Computed values

ScLuAs2 (R-3m, no. 166), (10-14) slab by r²SCAN → surface energy per unit area 0.76 J/m2
Mo12ScKS26 (P-6, no. 174) by r²SCAN → compression modulus 27 GPa
Rb3CaIO6 (R-3c) by r²SCAN → net magnetization 0.00 Bohr magnetons per atom
CsC8 (P6222) by r2SCAN+rVV10 → formation enthalpy -0.08 eV per atom; vs experiment: CsC8 (phase not stated): formation enthalpy = -20.2 kcal/mol (298 K)
L12 LaSn3 (Pm-3m), (110) surface by r²SCAN → surface energy per unit area 0.65 J/m2
Ca11BaSi4Se10 (P21/m, no. 11) by r2SCANh → formation enthalpy -1.89 eV per atom
platinum(II) sulfate (PtSO4) (Im-3m, no. 229) by r²SCAN → formation enthalpy -0.86 eV per atom
cubic potassium tantalate, temperature: 300 by Boltzmann equation in r2SCAN → lattice thermal conductivity (κxx + κyy + κzz)/3 at 300 K (r2SCAN, BTE) 9.43 W/(m K), lowest principal lattice thermal conductivity at 300 K from the phonon Boltzmann equation with r2SCAN force constants 9.43 W/(m K), highest-to-lowest directional ratio of lattice thermal conductivity κl at 300 K obtained by solving the BTE with r2SCAN force constants 1.00, r2SCAN BTE mode-averaged phonon linewidth normalized by frequency at 300 K 2.80 %, wave-like tunneling fraction of the lattice thermal conductivity at 300 K from the Boltzmann transport equation with r2SCAN 7.00 %; vs experiment: thermal conductivity = 13.1 W/(m K) (300 K)
Ru4ThGe2 (P42/mnm, no. 136), (211) slab by r²SCAN → r²SCAN adsorption energy E_ads of molecularly adsorbed N2 -1.12 eV
C7N2S2F5 (C2/c, no. 15) by r2SCAN+rVV10 → compression modulus 15 GPa
Al5Lu2GdO12 (I41/acd, no. 142) by r2SCAN+U, at the ground state's structure → estimated depth of the Ce³⁺ 5d level below the conduction band edge 0.55 eV
MnCo5Pt4 (P21/m), (010) surface by r²SCAN → surface energy per unit area 1.66 J/m2
ReW3La3SrN12 (R3, no. 146), neutral nitrogen vacancy by r²SCAN → change in net spin moment caused by a single vacancy 0.00 μ_B
Zr2TaSi2 (Immm) by r²SCAN → mean energy for a set of vacant lattice sites 2.61 eV
SnAu2Dy2 (P42/mnm, no. 136) by r²SCAN → formation enthalpy -0.94 eV per atom
Li2SiTeS2 (Cmc21), (100) surface, against: water by band alignment (HSE06, as a correction to r2SCAN+rVV10) (remark: about 0.6 eV more on a face of like energy) → OER driving force of photogenerated holes at pH 7 from HSE06 0.73 eV
Al2Ga2Zn13HgS16Cl8 (P-4, no. 81) by HSE → calculated energy gap 2.84 eV
Y2Sc3O7 (C2/m), (20-3) surface by r²SCAN → surface energy per unit area 1.35 J/m2
FeGa(AsO4)2 (C2), neutral O vacancy, O-rich by r2SCAN+U → defect formation enthalpy ΔHf 2.86 eV
cadmium telluride (CdTe) (P4/nmm, no. 129) by r2SCAN+rVV10 → modulus of elasticity in shear 13 GPa, E-modulus 32 GPa; vs experiment: CdTe (F-43m): shear modulus = 14.2 GPa; CdTe (cubic, F-43m): Young's modulus = 36.52 GPa
Hf9N10 (C2/m) by r²SCAN → mass per unit volume 12.68 g/cm³, decomposition energy ΔEd (compound minus competing phases) 18 meV atom⁻¹, E_coh 7.43 eV per atom, total DOS at the Fermi energy 0.23 per eV per atom
HgMgBa2P2F2 (P-4m2, no. 115) by r2SCAN+rVV10 → volume 21.8 Å^3/atom
AlVFe2 (P4/mmm, no. 123), temperature: 300 by Boltzmann equation in PET-MAD, on a structure that the potential relaxed and DFT didn't → directionally averaged lattice contribution to the thermal conductivity at 300 K (MLFF + BTE) 52.37 W/(m K), maximum directional lattice thermal conductivity κ_lat at T = 300 K (BTE with MLIP force constants) 52.98 W/(m K), lowest principal lattice thermal conductivity (LTC) at 300 K from a phonon BTE calculation with a machine learning potential (MLP) 51.15 W/(m K), κL,max/κL,min at 300 K (MLIP, BTE) 1.04, isotropic average of κl at 300 K in the absence of isotopic disorder (MLFF-based Boltzmann transport calculation) 55.11 W/(m K), phonon ⟨Γ/ω⟩ at 300 K (MLIP, BTE) 0.20 %; vs experiment: AlVFe2 (phase not stated): thermal conductivity = 26 W/(m K) (total, unsubstituted alloy)
Al2CS (P-3m1, no. 164) by r²SCAN → mass per unit volume 2.56 g/cm³, E_coh 5.16 eV per atom